DFT results

| Formula | Space group | System | observed | Method | Remark | Result |
|---|---|---|---|---|---|---|
| strontium | Fm-3m, no. 225 | - | - | vdW-DF3-opt2 | - | magnetic moment 0.00 μB per atom |
| paraelectric SbSI | Pnma | - | - | rVV10 | - | elastic constant C33 31.3 GPa; elastic constant C44 18.7 GPa; elastic constant C66 5.8 GPa |
| PdPb2 | I4/mcm, no. 140 | - | - | rev-vdW-DF2 | - | formation energy -0.19 eV per atom |
| A15 V3Sn | Pm-3n | - | - | r2SCAN+D4 | - | spin moment of V 1.47 μB |
| TiP-type molybdenum monocarbide | - | - | - | revPBE | - | volume 10.6 Å³ per atom |
| FeTe2O5Br | P21/c, no. 14 | - | - | HSEsol | - | magnetic moment 0.00 μB per atom |
| vacancy-ordered double perovskite cesium hexabromotellurate | Fm-3m, no. 225 | - | a = 10.919 Å (cubic) | vdW-DF3-opt2 | - | lattice constant a 10.833 Å |
| Ca2AlTaO6 | P21/c | - | - | PBE+D3 | of the electrons alone, at long wavelengths | refractive index 2.07; birefringence 0.0171 |
| LaIr3 | R-3m, no. 166 | - | - | revPBE | - | volume 19.0 Å³ per atom |
| BaNd2ZnO5 | I4/mcm, no. 140 | - | - | r2SCAN+D3 | of the electrons alone, at long wavelengths | refractive index 2.11; birefringence 0.0218 |
| GdAgGe | P-62m, no. 189 | - | a = 7.17, c = 4.241 Å (hexagonal ZrNiAl-type, single crystal, 300 K, powder XRD) | HSEsol | - | lattice constant a 7.106 Å; lattice constant c 4.226 Å |
| AgBiP2S6 | P-1, no. 2 | - | band gap = 1.7 eV (powder, 295 K, diffuse reflectance) | HSE06 hybrid DFT | it relaxed far from the starting structure | calculated least direct gap 2.30 eV |
| perovskite barium zirconium sulfide | Pnma, no. 62 | r2SCAN+rVV10 optimized structure | band gap = 1.78 eV (powder, diffuse reflectance) | an optimally tuned hybrid with spin-orbit coupling | - | calculated least direct gap 1.97 eV |
| HgCl | I4/mmm | - | - | PBEsol, harmonic, on the crystal relaxed again in that | - | highest phonon at Γ with LO-TO splitting 280 cm⁻¹ |
| Ag8GeS6 | Pna21, no. 33 | geometry optimized with r2SCAN | band gap = 1.39 eV (single crystal, photocurrent quantum yield spectra) | r2SCANh | - | calculated band gap 1.54 eV |
| ε-tellurium tetraiodide | - | - | TeI4 (phase not stated): formation enthalpy = -35.9 kJ/mol (298.15 K, heat of solution) | revPBE | it relaxed far from the starting structure | formation energy -0.14 eV per atom |
| SmPd2Al3 | P6/mmm, no. 191 | - | a = 5.413, c = 4.2 Å (diffraction) | r2SCAN meta-GGA | - | lattice constant a 5.403 Å; lattice constant c 4.222 Å |
| gillespite I (BaFeSi4O10) | - | - | - | BEEF-vdW | - | elastic constant C33 91.2 GPa; elastic constant C44 17.5 GPa; elastic constant C66 39.2 GPa |
| sodium lutetium sulfide | R-3m, no. 166 | geometry optimized with r2SCAN | - | r2SCANh | - | calculated least direct gap 4.33 eV |
| K3B6O10Br | R3m, no. 160 | - | a = 10.125, c = 8.869 Å (296 K, diffraction) | HSE06+D3 | - | lattice constant a 10.054 Å; lattice constant c 8.777 Å |
| BaGd2ZnO5 | Pnma | - | - | BLYP | - | calculated band gap 2.63 eV |
| gray antimony (Sb) | - | - | bulk modulus = 39.8 GPa | PBE+D3 | - | bulk modulus 46 GPa |
| Heusler Ni2ZrSn | - | - | - | MS2 | - | formation energy -0.49 eV per atom |
| zinc aluminate spinel | Fd-3m, no. 227 | - | a = 8.091 Å (normal spinel, powder X-ray diffraction) | r2SCAN meta-GGA | - | lattice constant a 8.078 Å |